Computed values

r2SCAN predicts that Ga3AlPAs3 (P3m1) has a length of lattice vector a of 3.958 Å, a unit-cell parameter c of 13.06 Å, a crystallographic density D_x of 4.610 g/cc and a ⟨d_NN⟩ of 2.417 Å.
r2SCAN predicts that Au4Fr4SSe3 (Imm2, No. 44) has a length of lattice vector a of 7.360 Å, a b-axis length of 14.12 Å, a unit-cell parameter c of 8.771 Å, a crystallographic density D_x of 7.101 g/cc, a ⟨d_NN⟩ of 2.824 Å and a shortest Se–neighbor distance in the first coordination shell of 2.437 Å.
r2SCAN+D3(BJ) predicts that BiI2O2Y (P4mm, No. 99) (+3% (001) biaxial strain) has a length of lattice vector a of 4.073 Å, a unit-cell parameter c of 8.997 Å, a crystallographic density D_x of 6.495 g/cc, a ⟨d_NN⟩ of 2.670 Å, a shortest O–neighbor distance in the first coordination shell of 2.278 Å and a first-shell O bond distance (max.) of 2.355 Å.
r2SCAN predicts that Mo5TaW2 (I4/mmm, No. 139) has a length of lattice vector a of 6.342 Å, a unit-cell parameter c of 6.342 Å, a crystallographic density D_x of 13.39 g/cc and a ⟨d_NN⟩ of 2.746 Å.
HSE06 predicts that InPTeZn (R3m, No. 160) has a length of lattice vector a of 7.354 Å, a b-axis length of 4.246 Å, a unit-cell parameter c of 7.399 Å, a crystallographic density D_x of 5.162 g/cc, a ⟨d_NN⟩ of 2.484 Å and an average distance d_avg from P to the 4 nearest atoms of 2.514 Å.
r2SCAN+D3(BJ) gives 2H-WSe2 (P63/mmc) a length of lattice vector a of 3.299 Å, a unit-cell parameter c of 13.07 Å, a crystallographic density D_x of 9.211 g/cc, a ⟨d_NN⟩ of 2.530 Å, a shortest W–neighbor distance in the first coordination shell of 2.530 Å and a first-shell W bond distance (max.) of 2.530 Å. In the lab, it shows a = 3.282, c = 12.937 Å (2H) and a density of 9.2 g/cm³ (hexagonal, 298 K).
HSE06 gives Au2LiNaPb2Te4 (P2, No. 3) (uniaxial [100] strain of -3%) a length of lattice vector a of 7.563 Å, a b-axis length of 5.031 Å, a unit-cell parameter c of 8.268 Å, a crystallographic density D_x of 7.213 g/cc, a ⟨d_NN⟩ of 2.782 Å and a shortest Te–neighbor distance in the first coordination shell of 2.584 Å.
r2SCAN predicts that BaGa2Se2Te2 (Cccm) has a length of lattice vector a of 6.581 Å, a b-axis length of 11.92 Å, a unit-cell parameter c of 11.80 Å, a crystallographic density D_x of 4.950 g/cc and a ⟨d_NN⟩ of 2.639 Å.
r2SCAN gives rock-salt NbC (Fm-3m) a length of lattice vector a of 4.482 Å, a crystallographic density D_x of 7.739 g/cc, a ⟨d_NN⟩ of 2.241 Å and an average distance d_avg from Nb to the 6 nearest atoms of 2.241 Å. In the lab, it shows a = 4.47 Å (298 K) and a density of 7780 kg/m³, or 7.78 g/cm³ (298 K).
HSE06 predicts that AgGaCl3Br (P1) (+1% uniaxial strain along [100]) has a length of lattice vector a of 6.198 Å, a unit-cell parameter c of 6.727 Å, a crystallographic density D_x of 2.992 g/cc, a ⟨d_NN⟩ of 2.293 Å, a shortest Cl–neighbor distance in the first coordination shell of 2.194 Å and a first-shell Cl bond distance (max.) of 2.196 Å.
r2SCAN predicts that karrooite (MgTi2O5) (Cmcm) has a length of lattice vector a of 3.729 Å, a b-axis length of 9.724 Å, a unit-cell parameter c of 10.01 Å, a crystallographic density D_x of 3.659 g/cc and a ⟨d_NN⟩ of 1.886 Å. Experiment gives it a = 3.739, b = 9.719, c = 10.016 Å (powder XRD, on the paper's own axes) and a density of 3.66 g/cm³.
r2SCAN gives Au2InSb (Pm, No. 6) (uniaxial [010] strain of +0.75%) a length of lattice vector a of 4.128 Å, a b-axis length of 3.957 Å, a unit-cell parameter c of 5.578 Å, a crystallographic density D_x of 11.81 g/cc, a ⟨d_NN⟩ of 2.804 Å and a shortest Sb–neighbor distance in the first coordination shell of 2.809 Å.
r2SCAN predicts that AlCdSbSe (R3m, No. 160) has a length of lattice vector a of 4.350 Å, a unit-cell parameter c of 21.25 Å, a crystallographic density D_x of 4.868 g/cc, a ⟨d_NN⟩ of 2.556 Å and an average distance d_avg from Sb to the 4 nearest atoms of 2.687 Å.
r2SCAN gives Ge2Si3Sn (I-4m2, No. 119) a length of lattice vector a of 4.017 Å, a unit-cell parameter c of 17.16 Å, a crystallographic density D_x of 4.175 g/cc, a ⟨d_NN⟩ of 2.437 Å, a shortest Ge–neighbor distance in the first coordination shell of 2.419 Å and a first-shell Ge bond distance (max.) of 2.589 Å.
HSE06 predicts that F6GaV (R-3, No. 148) (+1.5% (0001) biaxial strain) has a length of lattice vector a of 5.255 Å, a unit-cell parameter c of 13.15 Å, a crystallographic density D_x of 3.718 g/cc, a ⟨d_NN⟩ of 1.898 Å, a shortest F–neighbor distance in the first coordination shell of 1.892 Å and a first-shell F bond distance (max.) of 1.940 Å.
r2SCAN predicts that LaYPt2 (Amm2) has a length of lattice vector a of 4.525 Å, a b-axis length of 3.877 Å, a unit-cell parameter c of 10.80 Å, a crystallographic density D_x of 10.83 g/cc and a ⟨d_NN⟩ of 2.957 Å.
r2SCAN predicts that KCa2InCl6 (R3) has a length of lattice vector a of 7.488 Å, a unit-cell parameter c of 18.39 Å, a crystallographic density D_x of 2.493 g/cc and a ⟨d_NN⟩ of 2.807 Å.
r2SCAN gives ordered In0.2Al0.8N (R-3m, No. 166) (P = 8 GPa) a length of lattice vector a of 2.912 Å, a unit-cell parameter c of 36.06 Å, a crystallographic density D_x of 5.507 g/cc, a ⟨d_NN⟩ of 2.044 Å, a shortest N–neighbor distance in the first coordination shell of 2.008 Å and a first-shell N bond distance (max.) of 2.232 Å.
r2SCAN gives TaV2SiC4 (P3m1) a length of lattice vector a of 3.188 Å, a unit-cell parameter c of 10.68 Å, a crystallographic density D_x of 6.339 g/cc, a ⟨d_NN⟩ of 1.947 Å, a shortest C–neighbor distance in the first coordination shell of 1.915 Å and a first-shell C bond distance (max.) of 2.061 Å.
r2SCAN gives InMg7 (Fm-3m, No. 225) a length of lattice vector a of 8.976 Å, a crystallographic density D_x of 2.617 g/cc and a ⟨d_NN⟩ of 3.174 Å.
r2SCAN gives Ti2WIn (P4/mmm) a length of lattice vector a of 3.292 Å, a unit-cell parameter c of 6.420 Å, a crystallographic density D_x of 9.411 g/cc, a ⟨d_NN⟩ of 2.780 Å, a shortest In–neighbor distance in the first coordination shell of 2.935 Å and a first-shell In bond distance (max.) of 3.292 Å.
HSE06 gives AsB4PSb2 (R3m, No. 160) (uniaxial [11-20] strain of +0.5%) a length of lattice vector a of 3.501 Å, a unit-cell parameter c of 34.36 Å, a crystallographic density D_x of 5.347 g/cc, a ⟨d_NN⟩ of 2.072 Å, a shortest Sb–neighbor distance in the first coordination shell of 2.183 Å and a first-shell Sb bond distance (max.) of 2.278 Å.
r2SCAN+D3(BJ) gives I6SnSr2 (C2/m, No. 12) a length of lattice vector a of 19.46 Å, a b-axis length of 4.678 Å, a unit-cell parameter c of 8.884 Å, a crystallographic density D_x of 4.379 g/cc, a ⟨d_NN⟩ of 3.233 Å and a lattice angle β of the conventional cell of 98.27 deg.
PBEsol predicts that B3N2P (Imm2, No. 44) (+1.2% (100) biaxial strain) has a length of lattice vector a of 2.763 Å, a b-axis length of 8.498 Å, a unit-cell parameter c of 3.987 Å, a crystallographic density D_x of 3.243 g/cc, a ⟨d_NN⟩ of 1.657 Å and a shortest P–neighbor distance in the first coordination shell of 1.857 Å.